- tricalcium silicate (P6$_3$mc): r²SCAN volume 13.6 Å³ per atom; vs lab value: Ca3SiO5 (Cm): volume = 13.36 Å³/atom (diffraction)
- Ta$_2$Nb$_5$Mo$_4$ (C2/m): r²SCAN volume 17.0 Å³ per atom
- Sc$_3$Sb$_2$Se (Immm): GGA-PBEsol volume 22.8 Å³ per atom
- Co$_2$Ni$_4$Cu (R$\bar{3}$m): GGA-PBEsol volume 10.5 Å³ per atom
- K$_2$CoV$_2$O$_7$ (P$\bar{4}$2$_1$m): r2SCAN+U volume 16.6 Å³ per atom
- Li6ZnGe2 (C2/m): r²SCAN volume 16.6 Å³ per atom
- Sc$_2$ZrCd (P4/mmm): r²SCAN volume 22.9 Å³ per atom
- MgHg$_2$CdSe$_4$ (I$\bar{4}$2m): HSE volume 28.5 Å³ per atom
- ordered W$_{0.75}$Mo$_{0.25}$Se$_2$ (P$\bar{6}$m2): r2SCAN+rVV10 volume 20.7 Å³ per atom
- Hf$_2$ZrSiO$_8$ (I$\bar{4}$2m): r²SCAN volume 10.6 Å³ per atom
- BaIn$_2$Bi (Cmcm): r2SCAN+rVV10 volume 33.9 Å³ per atom
- CaPr$_2$Sn$_2$ (P4/mbm): r²SCAN volume 31.6 Å³ per atom
- Ca$_3$Ir$_2$Ge$_3$ (Cmcm): r²SCAN volume 20.7 Å³ per atom
- LiMgIrIn (F-43m): r²SCAN volume 16.3 Å³ per atom
- cesium hypophosphite (Pnma): r²SCAN volume 18.5 Å³ per atom; vs lab value: volume = 18.31 Å³/atom (298 K, diffraction)
- Ba2Mn2Sb2O (P63/mmc): r2SCAN+rVV10 volume 27.1 Å³ per atom; vs lab value: volume = 27.50 Å³/atom (diffraction)
- CoRu$_3$ (Pm$\bar{3}$m): r²SCAN volume 12.8 Å³ per atom
- CoPd$_2$ (Immm): r²SCAN volume 13.9 Å³ per atom
- K$_3$I$_2$Br (P$\bar{3}$m1): r²SCAN volume 41.6 Å³ per atom
- neodymium disulfide (P2$_1$/c): r2SCAN+rVV10 volume 21.9 Å³ per atom; vs lab value: NdS2 (P4/nmm): volume = 21.65 Å³/atom (diffraction)
- rock salt calcium sulfide (Fm$\bar{3}$m): HSE06+D3 volume 22.0 Å³ per atom; vs lab value: volume = 23.03 Å³/atom (diffraction)
- dinickel boride (I4/mcm): r²SCAN volume 8.5 Å³ per atom; vs lab value: volume = 8.82 Å³/atom (diffraction)
- YWN$_2$ (P$\bar{1}$): r2SCAN+rVV10 volume 11.8 Å³ per atom
- MgZnPN3 (Cc): r2SCAN+rVV10 volume 10.6 Å³ per atom
- TiTa$_6$Nb$_2$ (P$\bar{3}$m1): r²SCAN volume 17.9 Å³ per atom
- Ca$_3$V$_2$O$_7$ (Cmc2$_1$): r2SCAN+U volume 11.6 Å³ per atom
- Al2SbAs (P-4m2): r2SCAN+rVV10 volume 25.8 Å³ per atom
- Y$_6$CN$_2$ (C2/m): r2SCAN+rVV10 volume 21.6 Å³ per atom
- CdAlBiTe (R3m): HSE06+D3 volume 31.8 Å³ per atom
- Ag$_2$PbF$_8$ (C2/m): r2SCAN+rVV10 volume 14.1 Å³ per atom
- MgAlCrS$_4$ (Imma): r2SCAN+rVV10 volume 18.7 Å³ per atom
- Cu$_3$SiTe$_4$ (I$\bar{4}$2m): r²SCAN volume 25.6 Å³ per atom